Compound & Space group & Functional & Volume per atom [Å3/atom] & measured \\
\hline
LaPb$_{2}$Bi$_{2}$ & Cmcm & r2SCAN+rVV10 & 31.4 & - \\
BiTaO$_{4}$ & P$\bar{1}$ & DFT-r2SCAN & 13.6 & BiTaO4 (Pnna): volume 13.72 Å³/atom (diffraction) \\
Ba$_{6}$HfO$_{8}$ & Fm$\bar{3}$m & DFT-r2SCAN & 20.8 & - \\
Mg3Ni2Ga & Fd-3m & DFT-r2SCAN & 15.5 & volume 15.80 Å³/atom (293 K, diffraction) \\